First-principles data

Measurements on Ni2In (P63/mmc) at ambient pressure find a volume of 12.97 Å³/atom (diffraction). When hexagonal Ni2In (P63/mmc) (at 10 GPa) is calculated with PET-MAD-S 1.6 (machine-learned potential), the atomic volume is 12.8 Å^3/atom.
We ran PET-OMat-S (machine-learned potential) on Al3Mn6TaAs3 (P-6m2, no. 187) (remark: without LO-TO splitting) and found that its highest optical phonon frequency at Γ is 434 1/cm.
We ran PBE on VTaO5 (I4mm, no. 107) and found that its heat of formation is -2.44 eV atom⁻¹.
We ran GFN1-xTB (tight binding) on Ga3InO6 (R3, no. 146) (+2% biaxial strain in the (0001) plane, other dimensions held) and found that its mean in-plane stress σ_∥ (positive = tensile) is 5.724 GPa.
When PbSnF4 (C2221) (-2% biaxial strain in the (010) plane) is calculated with PBEsol, the atomic volume is 16.9 Å^3/atom.
We ran MACE-MPA-0 (machine-learned potential) on ZnCuO2 (R3m, no. 160) and found that its VRH shear modulus G is 22.78 GPa, its Young's modulus (Voigt–Reuss–Hill average) is 64.47 GPa, its elastic stiffness coefficient c11 is 182.4 GPa, its elastic stiffness coefficient c12 is 113.6 GPa, its elastic stiffness coefficient c13 is 92.12 GPa and its elastic stiffness coefficient c33 is 178.3 GPa.
When B2NP (R3m, no. 160) is calculated with PBEsol, the heat of formation is -0.35 eV atom⁻¹.
When GaB2N3 (Imm2, no. 44) (+1.6% biaxial strain in the (001) plane, other dimensions held) is calculated with HSE06@PBE, the calculated E_g is 4.31 eV.
We ran PET-OMat-S (machine-learned potential) on Bi2SbTe3 (P-3m1, no. 164) (remark: doubtful: it relaxed to a cell whose proportions differ from the given one's by over 8%; without LO-TO splitting) and found that its highest optical phonon frequency at Γ is 113 1/cm.
We ran PBE on VTiGe2Si2 (F222, no. 22) (+0.8% uniaxial strain along [100]) and found that its cell length a is 4.866 Å, its cell length b is 8.339 Å, its lattice parameter c is 8.584 Å, its crystal density is 5.725 g/cm^3, its ⟨d_NN⟩ is 2.558 Å and its shortest Si–neighbor distance in the first coordination shell is 2.552 Å.
We ran LDA on an ultrathin sheet of BiSbS3 (-0.75% uniaxial strain in its plane, at right angles to a shortest lattice vector) and found that its ΔE vs. the undeformed cell is 0.354 meV atom⁻¹ and its uniaxial stress (tension positive) is -0.577 N/m.
When an ultrathin sheet of Zn2NBr (-1% biaxial strain in its plane) is calculated with PBE (remark: doubtful), the electron affinity (EA) is 3.55 eV.